DFT results

C₁₂H₄I₄O₂S₄ (P1̄), at 8 GPa
functional: LDA
theoretical band gap E_g: 0.00 eV

TiNiGe (P-62m)
functional: optPBE-vdW
theoretical band gap E_g: 0.00 eV

Mg2Mo4NiRh5 (I4/mmm), +2% biaxial strain in the (001) plane, other dimensions held
functional: r2SCAN
theoretical band gap E_g: 0.00 eV

bismuth oxysulfide (Pnnm)
functional: HSE06
theoretical band gap E_g: 1.60 eV

PbFI, 2D sheet
functional: rMS-RPBEl
theoretical band gap E_g: 2.67 eV

Ga₂ZnBaGe (I4̄m2)
functional: TPSS
theoretical band gap E_g: 0.00 eV

Cd₂Sn₂SeTe₃ (R3̄m)
functional: PBEsol
theoretical band gap E_g: 0.00 eV

ordered Al₀.₂₅In₀.₇₅Br₃ (C2), (100) biaxial strain, ε = +0.8%
functional: rev-vdW-DF2
theoretical band gap E_g: 2.29 eV

orthorhombic CaVO3 (Pnma), at 4 GPa
functional: r2SCAN
theoretical band gap E_g: 0.00 eV

CaSbAsO₆ (P312)
functional: PBEsol
theoretical band gap E_g: 3.05 eV

bismuth selenoiodide (P2₁/m), (100) biaxial strain, ε = +0.5%
functional: HSE06+D3(BJ)
theoretical band gap E_g: 1.88 eV
expt.: BiSeI (Pnma): optical gap = 1.29 eV (roughly, at an unstated temperature, by diffuse reflectance, on a single crystal)

VTaSi₂As₂ (P4mm)
functional: N12-SX
theoretical band gap E_g: 0.00 eV

SrBiFeSnO6 (R3)
functional: HSE06
remark: not the ground state
theoretical band gap E_g: 3.25 eV

VS2 (Pa-3), spins up-up-down-down
functional: PBEsol
theoretical band gap E_g: 0.20 eV

Ca₂BaNP (P4/mmm), at 1.5 GPa
functional: TPSS
theoretical band gap E_g: 0.00 eV

Ti₃Se₄ (C2/m)
functional: r²SCAN-L
theoretical band gap E_g: 0.00 eV
expt.: band gap = 0 eV (metallic, no gap)

purple gold (AuAl₂), -1% [110] uniaxial strain
functional: LDA
theoretical band gap E_g: 0.00 eV
expt.: unstrained AuAl2 (Fm-3m): band gap = 0 eV (a metal, no gap)

C₇H₆ClNO₂ (P1̄), at 1.5 GPa
functional: HSE06+D3
theoretical band gap E_g: 4.58 eV

CuPt-ordered GaP₀.₅As₀.₅, at 2 GPa
functional: HSE06@PBE
theoretical band gap E_g: 1.93 eV
expt.: GaP0.5As0.5 (alloy, F-43m) at ambient pressure: band gap = 2.0 eV (300 K)

CHN5O3 (Cc), -1.6% uniaxial strain along [001]
functional: r²SCAN+D3(BJ)
theoretical band gap E_g: 3.46 eV

TiSrN₂O₈ (C2/c), -3.6% biaxial strain parallel to (100), zero out-of-plane strain
functional: HSE06
theoretical band gap E_g: 3.85 eV

Zn₃Cd₂S₂Se₃ (Imm2)
functional: WC
theoretical band gap E_g: 1.04 eV

ScSr₂O₃F (P4/nmm)
functional: PBEsol
theoretical band gap E_g: 3.71 eV
expt.: ScSr2O3F (K2MgF4-type layered perovskite, I4/mmm): band gap = 5.38 eV (powder, diffuse reflectance spectroscopy)

Mn₂GeIn (P4/mmm)
functional: HSE06
theoretical band gap E_g: 0.00 eV

Ge3S2Te4 (P3m1), at 2 GPa
functional: PBEsol
theoretical band gap E_g: 0.00 eV

VCrCa₂O₆ (C2/m)
functional: HSE06
theoretical band gap E_g: 1.87 eV

Ru₂LaSrGe₂ (P4mm), strained +4.5% in shear between [100] and [001]
functional: r²SCAN+SOC
theoretical band gap E_g: 0.00 eV

molybdenum hexafluoride (P3̄1m), at 1 GPa
functional: LDA
theoretical band gap E_g: 4.11 eV

Nb₂W (P1̄), in the WMo₂ lattice
functional: PBEsol
theoretical band gap E_g: 0.00 eV

CdB₂C₈N₈ (P3̄m1)
functional: DD-r²SCANH
theoretical band gap E_g: 9.72 eV

AlBN2 (C2/m)
functional: rev-vdW-DF2
theoretical band gap E_g: 2.95 eV

SnHfTeS₃, 2D sheet
functional: r2SCAN
theoretical band gap E_g: 0.00 eV